First-principles data

| Compound | Space group | System | Theory | Cell volume per atom [Å3/atom] | lab value |
|---|---|---|---|---|---|
| rhombohedral nickelous oxide (NiO) | R-3m | -0.75% uniaxial strain along [11-20] | SevenNet-l3i5 (machine-learned potential) | 9 | unstrained NiO (Fm-3m): volume = 9.08 Å³/atom (diffraction) |
| tetragonal CrCo5 | P4/mmm | - | MACE-MPA-0 (machine-learned potential) | 11 | - |
| cubic PtMgIn | F-43m | - | HSE06 | 21 | - |
| orthorhombic bromine(V) fluoride (BrF5) | Cmc2_1 | at 3 GPa | r²SCAN+D3(BJ) | 13 | - |
| tetragonal Hf2RhNiCu2Al2 | P-4m2 | - | LDA | 14 | - |
| monoclinic ruthenium tetraoxide (RuO4) | C2/c | at 3 GPa | LDA | 12 | - |
| InGaAlAs3 | Cc | - | LDA | 24 | - |
| orthorhombic Sn3Si2Ge | Imm2 | -0.5% biaxial strain in the (001) plane | HSE06 | 27 | - |
| CdAs2 | I4122 | at 1.5 GPa | AM05 | 24 | - |
| hexagonal tellurium(VI) oxide (TeO3) | P6_322 | - | r2SCAN | 11 | TeO3 (R-3c): volume = 11.27 Å³/atom (diffraction) |
| tetragonal SnGe3Si6 | I-4m2 | -3% uniaxial strain along [110] | optB88-vdW | 23 | - |
| orthorhombic TaNb3Mo4 | Pmmm | +1.6% uniaxial strain along [010] | r2SCAN | 17 | - |
| Cu2Al2S3O | Pm | - | r2SCAN | 15 | - |
| cadmoselite (cadmium(II) selenide) | - | -0.5% biaxial strain in the (11-20) plane | r2SCAN | 29 | unstrained CdSe (P63mc): volume = 28.05 Å³/atom (diffraction) |
| triclinic InGa5Al2O12 | P1 | - | MACE-MPA-0 (machine-learned potential) | 10 | - |
| trigonal B3P2Sb | P3m1 | -1% biaxial strain in the (0001) plane | r2SCAN | 13 | - |